Ti6PtSn2 (P-62m) / PBEsol (remark: without LO-TO splitting) / highest Γ-point phonon frequency 270 cm-1
Ba2MgAu (P4/mmm) / PBEsol / elastic stiffness c13 18.73 GPa / elastic stiffness c33 31.35 GPa / elastic stiffness c44 16.01 GPa / Drude ħω_p (rms average over x, y and z) 4.167 eV / bare in-plane plasma frequency ωp,ab 4.339 eV / intraband plasma frequency ωp (E ∥ c) 3.798 eV
Cu4ZrS4 (I-42m), +1.6% biaxial strain in the (110) plane / HISS / theoretical minimum direct band gap 3.322 eV
Ru2Ir (P-6m2) / HSE06 / theoretical E_gap 0.00 eV
Li4CaP2 (R-3m) / GAM / harmonic mean of the directional hole effective masses 0.439 m_e
La2PSe (P4/mmm) / r²SCAN / ρ(300 K) 19.4 μΩ·cm
SnPt2S4Se2 (P3m1), +3% uniaxial strain along [1-100], other dimensions held / r²SCAN+rVV10 / theoretical minimum direct band gap 1.037 eV
SrMg2Zr2O7 (Imm2) / PBEsol / S-wave velocity of the polycrystalline material 3.893 km/s / elastic Debye temperature θD 556.4 K
CaPbSO6 (P312) / TASK / electron band mass 0.62 m_e
SrMgAl3 (I-4m2) / HSE06 / formation energy from the elements -0.22 eV/atom
MgScZr (I4mm) / PBEsol / density of states N(E) averaged over approximately EF ± 0.2 eV 0.795 states/eV per atom / ⟨vF⟩ 2.789 10⁵ m/s / Hill shear modulus 33.51 GPa / Young's modulus E in the Hill approximation 84.94 GPa / elastic stiffness c11 108.2 GPa / elastic stiffness c12 31.09 GPa
tin(IV) sulfide (SnS2) (Pna21) / r²SCAN / average high-frequency dielectric constant 5.166 / orientationally averaged refractive index in the long-wavelength limit 2.273 [experiment: SnS2 (P-3m1): electronic permittivity = 5.7 (along c), refractive index = 2.85 (in the basal plane)]
I (P2/c), -2% biaxial strain in the (001) plane / rVV10 (remark: without LO-TO splitting) / highest Γ-point phonon frequency 140 cm-1 [experiment: unstrained I (Cmce): highest zone-centre phonon = 189.7 cm⁻¹ (Raman spectroscopy)]
CsK2H6N3 (Cm) / r²SCAN (remark: doubtful) / harmonic mean of the directional hole effective masses 1.687 m_e
P2SSe2 (R-3m), on the lattice of As2SSe2 / M06-SX / theoretical E_gap 0.50 eV
LiHfIrSn (F-43m) / PBEsol (remark: without LO-TO splitting) / highest Γ-point phonon frequency 386 cm-1
TlMgAlCl6 (P312) / LDA / electron band mass 1.02 m_e
InGa2P2Sb (Imm2), -0.75% uniaxial strain along [010] / r²SCAN / lowest zone-centre optic mode frequency (negative when imaginary) 49.77 cm-1
Zr3GeO8 (Pmmm) / HSE06 / cell volume per atom 12.0 Å3/atom [experiment: Zr3GeO8 (I-42m): volume = 10.91 Å³/atom (diffraction)]
In2GeTe (I-42d), -1.6% biaxial strain in the (001) plane / PET-MAD-S 1.6 (machine-learned potential) / cell volume per atom 32.0 Å3/atom
AgInAt4 (I-4), +0.8% biaxial strain in the (001) plane / r²SCAN+D4 / theoretical minimum direct band gap 1.698 eV
PdSnSb (F-43m) / PBEsol / bulk modulus B0 93 GPa
TaAuAg (P4/nmm) / PBEsol / lowest zone-centre optic mode frequency (negative when imaginary) 44.81 cm-1 / basal-plane resistivity due to electron-phonon scattering at 300 K 8.010 μΩ·cm / c-axis resistivity due to electron-phonon scattering at 300 K 21.51 μΩ·cm / electron-phonon coupling strength λ 0.290 / mean free path le of conduction electrons at 300 K 15.08 nm
MgGeO2 (P63mc) / rVV10 (remark: without LO-TO splitting) / highest Γ-point phonon frequency 594 cm-1